First-principles data

Q: What does DFT-HSE06 give for tetragonal RhCu2In (No. 119)?
A: The V/N is 14.4 Å^3/atom.

Task: estimate the r²SCAN+D3(BJ)-ATM result for brookite titania (-0.8% uniaxial strain along [001]).
Answer: V/N 10.6 Å^3/atom
When unstrained TiO2 (Pbca) is measured, the volume is 10.72 Å³/atom (diffraction).

Task: estimate the PET-OMAD-S+D3(BJ) (machine-learned potential) result for monoclinic NaTlCdS2 (No. 12).
Answer: V/N 23.5 Å^3/atom

Task: estimate the DFT-HSE06 result for hexagonal lanthanum lutetium oxide (No. 187).
Answer: V/N 20.0 Å^3/atom

Task: estimate the SG4 result for trigonal K6O2S (No. 162) (at 6 GPa).
Answer: V/N 22.9 Å^3/atom

Q: What does DFT-r2SCAN give for LiZnSH (R-3m)?
A: The V/N is 14.6 Å^3/atom.

Task: estimate the DFT (LDA) result for tetragonal SrAu2ZnSn (No. 119).
Answer: V/N 21.8 Å^3/atom

Task: estimate the DFT-r2SCAN result for RuAl2 (I4/mmm).
Answer: V/N 13.7 Å^3/atom

Task: estimate the SevenNet-l3i5 (machine-learned potential) result for BaAgZnAs2 (I-4m2).
Answer: V/N 24.0 Å^3/atom

Q: What does PET-OMat-S (machine-learned potential) give for orthorhombic PbSn3SeS3 (No. 38)?
A: The V/N is 26.5 Å^3/atom.

Task: estimate the optB88-vdW result for trigonal InAl5P4As2 (No. 156).
Answer: V/N 22.6 Å^3/atom

Q: What does r²SCAN+SOC give for tetragonal MgHf2Ti (No. 123)?
A: The V/N is 21.0 Å^3/atom.

Task: estimate the MACE-MPA-0 (machine-learned potential) result for tetragonal CaVNiAs2 (No. 119).
Answer: V/N 18.3 Å^3/atom

Task: estimate the DFT-r2SCAN result for MoTiSiGe3 (C2).
Answer: V/N 15.0 Å^3/atom

Q: What does DFT-r2SCAN give for Zr2S (P63/mmc)?
A: The V/N is 20.4 Å^3/atom.

Task: estimate the DFT-PBEsol result for trigonal Fr2MgZnI6 (No. 164).
Answer: V/N 39.4 Å^3/atom

Task: estimate the optB88-vdW result for Sc2SnSe5 (P-1).
Answer: V/N 26.5 Å^3/atom

Q: What does DFT-r2SCAN give for tetragonal MgMoIr2 (No. 123)?
A: The V/N is 14.9 Å^3/atom.

Q: What does DFT-HSE06 give for cubic NbCu3 (No. 221)?
A: The V/N is 14.0 Å^3/atom.

Q: What does HSE06+D3(BJ) give for monoclinic TaPt2Se5Te (No. 8)?
A: The V/N is 20.9 Å^3/atom.

Task: estimate the rev-vdW-DF2 result for tetragonal V2Se (No. 129).
Answer: V/N 16.0 Å^3/atom

Task: estimate the DFT-r2SCAN result for orthorhombic Sc4BiAs2Te (No. 65).
Answer: V/N 23.4 Å^3/atom

Q: What does DFT-HSE06 give for Sc2Te (I4/mmm) (+3% biaxial strain in the (001) plane)?
A: The V/N is 23.3 Å^3/atom.

Q: What does DFT-r2SCAN give for HfTiSi2C4 (P3m1)?
A: The V/N is 12.4 Å^3/atom.

Task: estimate the DFT-PBEsol result for rhombohedral B2PSb (No. 160) (+1.5% biaxial strain in the (11-20) plane).
Answer: V/N 15.0 Å^3/atom

Q: What does GAM give for rhombohedral Mg3Zn2O5 (No. 166) (-1.6% biaxial strain in the (0001) plane)?
A: The V/N is 9.7 Å^3/atom.

Task: estimate the DFT-r2SCAN result for orthorhombic MgZn2O3 (No. 71).
Answer: V/N 9.6 Å^3/atom

Task: estimate the DFT-HSE06 result for rhombohedral BaCaSe2 (No. 166).
Answer: V/N 31.1 Å^3/atom

Q: What does DFT-r2SCAN give for trigonal Mg2LuAs2 (No. 164)?
A: The V/N is 21.5 Å^3/atom.

Task: estimate the LAK result for hexagonal HfTe (No. 187) (at 4 GPa).
Answer: V/N 23.2 Å^3/atom

Task: estimate the SOGGA result for InP (I4/m).
Answer: V/N 20.6 Å^3/atom
Experimentally, InP (F-43m) has a volume of 25.27 Å³/atom (diffraction).

Task: estimate the mBEEF result for tetragonal YCuOS (No. 129) (at 5 GPa).
Answer: V/N 14.5 Å^3/atom